DFT (PBEsol) predicts that C4GeSi7 (P3m1) has a volume of 13.8 Å3/atom.

SOGGA predicts that tetragonal Ba4CuAgIn2O8 (I4/mmm, tetragonal) has an electronic DOS in a window of about ±0.4 eV centered on the Fermi energy of 0.340 states/eV per atom.

DFT-LDA gives tetragonal Ba4Mg3Zn (P4/mmm, tetragonal) an electronic DOS in a window of about ±0.2 eV centered on the Fermi energy of 0.821 states/eV per atom, a G_VRH of 13.26 GPa, a Hill Young's modulus EH of 32.91 GPa, an elastic modulus C11 of 31.04 GPa, an elastic modulus C12 of 14.21 GPa and an elastic modulus C13 of 17.47 GPa.

TM predicts that Mn6GaGe (P4/mmm) (+2% biaxial strain in the (100) plane) has an electronic DOS in a window of about ±0.2 eV centered on the Fermi energy of 0.779 states/eV per atom, a degree of spin polarisation around EF of -8.19 % and a maximum spin magnetic moment on a single atom of 3.338 μ_B.

r2SCAN meta-GGA gives Fe3Co (Immm) (+4.5% biaxial strain in the (010) plane) a longest center-to-vertex distance in the Fe coordination polyhedron of 2.620 Å and a strain perpendicular to the (010) plane of -3.049 %.

r2SCAN meta-GGA gives SC16 aluminium arsenide a polycrystalline Poisson's ratio ν (Hill average) of 0.221, an empirically estimated Vickers hardness of 7.624 GPa, a vL (polycrystal) of 5.936 km s⁻¹, an isotropic aggregate VS of 3.552 km s⁻¹ and a Debye temperature derived from elastic moduli of 423.2 K. In experiments on AlAs (F-43m), the longitudinal speed of sound is 5.7 km/s (approximate, derived from GaAs/AlAs superlattice line frequencies with elastic model, along growth axis, Raman folded acoustic phonons) and the Debye temperature is 416 K (single crystal). In experiments on AlAs (sphalerite, F-43m), the microindentation hardness is 5 GPa (50 g load). In experiments on AlAs (zincblende, F-43m), the Poisson's ratio is 0.3.

PET-OMat-S (machine-learned potential) gives W2TiSi2C5 (P3m1) a ΔHf of 0.20 eV per atom.

DFT-LDA gives rhombohedral Ti2S3 (dititanium trisulfide) (R-3c, rhombohedral) an electronic DOS in a window of about ±0.2 eV centered on the Fermi energy of 0.739 states/eV per atom.

HSE06 hybrid DFT gives trigonal Cs2AgCoCl6 (P-3m1, trigonal) (cell parameters taken from Rb2AgCoCl6) a calculated direct gap Eg,dir of 2.439 eV.

r²SCAN+D3(BJ) gives hexagonal InAl3S4 (P63mc, hexagonal) (+2% (0001) biaxial strain) a volume of 23.3 Å3/atom.

DFT (PBEsol) predicts that tetragonal Li2MnCl4 (I-42m, tetragonal) (+1.6% (001) biaxial strain) has a volume of 23.6 Å3/atom.

DFT (PBEsol) gives orthorhombic TaNb5As6 (Amm2, orthorhombic) an electronic DOS in a window of about ±0.4 eV centered on the Fermi energy of 0.271 states/eV per atom.

r2SCAN meta-GGA gives monoclinic ScInAl2N4 (C2/m, monoclinic) an incompressibility of 231 GPa.

SevenNet-l3i5 (machine-learned potential) predicts that Lu2NO (R-3m) has a lowest optical-branch frequency at the BZ center (negative for an imaginary mode) of 101.9 1/cm.

SevenNet-0 (machine-learned potential) predicts that tetragonal Mo8Co (I4/mmm, tetragonal) has an elastic modulus C44 of 17.64 GPa, a polycrystalline Poisson's ratio ν (Hill average) of 0.453, a vL (polycrystal) of 5.313 km s⁻¹, an isotropic aggregate VS of 1.554 km s⁻¹ and a Debye temperature derived from elastic moduli of 212.0 K.

r2SCAN meta-GGA gives monoclinic Hf5TeS3 (Cm, monoclinic) a density ρ of 10.06 g cm⁻³, an average distance from each atom to its closest neighbor of 2.648 Å, a unit cell dimension a of 14.45 Å, a lattice parameter b of 3.482 Å, a cell parameter along the c axis of 9.955 Å and a lattice parameter β (conventional cell) of 132.7 °.

r2SCAN meta-GGA gives SrAuIn (Pnma) an incompressibility of 55 GPa.

GAM predicts that Cs5CuAs2 (R-3m) has a volume of 44.5 Å3/atom.

AM05 gives orthorhombic Mg3RuPd2InPb2 (Amm2, orthorhombic) an electronic DOS in a window of about ±0.2 eV centered on the Fermi energy of 0.462 states/eV per atom.

DFT (PBEsol) predicts that tetragonal Pr2Zr2O5S2 (I4/mmm, tetragonal) (pressure: 2.5 GPa) has a unit cell dimension a of 3.936 Å, a cell parameter along the c axis of 23.73 Å, a density ρ of 5.497 g cm⁻³, an average distance from each atom to its closest neighbor of 2.254 Å, a shortest center-to-vertex distance in the S coordination polyhedron of 2.845 Å and a longest center-to-vertex distance in the S coordination polyhedron of 3.460 Å.

DFT (PBEsol) gives caesium silver bismuth bromide double perovskite (+2% (111) biaxial strain) a unit cell dimension a of 11.25 Å, a density ρ of 4.958 g cm⁻³, an average distance from each atom to its closest neighbor of 3.010 Å, a shortest center-to-vertex distance in the Br coordination polyhedron of 2.774 Å, a longest center-to-vertex distance in the Br coordination polyhedron of 2.852 Å and a strain perpendicular to the (111) plane of -2.336 %. Measurements on unstrained Cs2AgBiBr6 (cubic double perovskite, Fm-3m) find a = 11.25 Å (single crystal, 298 K).

PET-OMAD-S (machine-learned potential) predicts that trigonal Al2TeO6 (P-31m, trigonal) (-3% (11-20) biaxial strain) has an energy difference ΔE with respect to the unstrained lattice of 25.38 meV atom⁻¹ and an average in-plane stress (tensile positive) of -14.77 GPa.

DFT (PBEsol) predicts that monoclinic Hg3Zn3S2Se4 (Cm, monoclinic) has a volume of 24.4 Å3/atom.

rev-vdW-DF2 gives hexagonal TiSe2 (titanium(IV) selenide) (P63/mmc, hexagonal) a volume of 22.0 Å3/atom. Experimentally, TiSe2 (P-3m1) has a volume of 21.60 Å³/atom (diffraction).